At the r2SCAN+rVV10 level, In3AlSb4 (P-43m) shows a rigidity modulus of 24 GPa and a Young modulus of 63 GPa. According to r²SCAN, Ba3TaAs3O (Pnma) has a rigidity modulus of 17 GPa and a Young modulus of 46 GPa. At the r²SCAN level, Mg2In2S5 (P-3m1) shows a rigidity modulus of 17 GPa and a Young modulus of 43 GPa. At the r2SCAN+rVV10 level, RhSbAs (P21/c) shows a rigidity modulus of 83 GPa and a Young modulus of 206 GPa. According to r2SCAN+rVV10, CsInI2 (R-3m) has a rigidity modulus of 5 GPa and a Young modulus of 14 GPa. At the r²SCAN level, ScHf2Sn (P4/mmm) shows a rigidity modulus of 46 GPa and a Young modulus of 119 GPa. At the r²SCAN level, ZrNb2C3 (P-3m1) shows a rigidity modulus of 203 GPa and a Young modulus of 492 GPa. At the r2SCAN+U level, Fe2(C2O4)(HPO4)2·4H2O (P21/c) shows a rigidity modulus of 17 GPa and a Young modulus of 43 GPa. According to r2SCAN+D4, ZrGeTe4 (Cmc21) has a rigidity modulus of 18 GPa and a Young modulus of 44 GPa. At the r2SCAN+rVV10 level, BiAlSeCl4 (I-4) shows a rigidity modulus of 8 GPa and a Young modulus of 21 GPa. According to GGA-PBEsol, NiAs-type titanium monosulfide has a rigidity modulus of 99 GPa and a Young modulus of 245 GPa. According to r²SCAN, NaNb2O4(AsO4) (P21/c) has a rigidity modulus of 41 GPa and a Young modulus of 103 GPa. According to r2SCAN+rVV10, In4AsTe3 (I4/mmm) has a rigidity modulus of 25 GPa and a Young modulus of 65 GPa. According to r²SCAN, Zn3Al2S6 (Cm) has a rigidity modulus of 30 GPa and a Young modulus of 77 GPa. According to r²SCAN, Mg6SiO8 (Fm-3m) has a rigidity modulus of 121 GPa and a Young modulus of 289 GPa. At the r²SCAN level, LiLa2NbO6 (P21/c) shows a rigidity modulus of 57 GPa and a Young modulus of 144 GPa. In experiments on MgFe2O4 (alloy, Fd-3m), the shear modulus is 80.1 GPa (ultrasonics at 300 MPa). According to r²SCAN, magnesium ferrite (P4122) has a rigidity modulus of 82 GPa and a Young modulus of 214 GPa. According to r²SCAN, Li4WO5 (I4) has a rigidity modulus of 63 GPa and a Young modulus of 148 GPa. According to r²SCAN, Ag2GaAlO4 (P-3m1) has a rigidity modulus of 55 GPa and a Young modulus of 148 GPa. At the r2SCAN+rVV10 level, Th4AlGe (I422) shows a rigidity modulus of 35 GPa and a Young modulus of 92 GPa. According to r²SCAN, TiCo4Ga3 (I4/mmm) has a rigidity modulus of 101 GPa and a Young modulus of 255 GPa. According to r²SCAN, Sr2Cu6P5 (I4/mmm) has a rigidity modulus of 57 GPa and a Young modulus of 143 GPa. At the r2SCAN+rVV10 level, rock-salt RaSe (Fm-3m) shows a rigidity modulus of 21 GPa and a Young modulus of 53 GPa. At the r2SCAN+rVV10 level, BaNdGaO4 (P212121) shows a rigidity modulus of 56 GPa and a Young modulus of 145 GPa.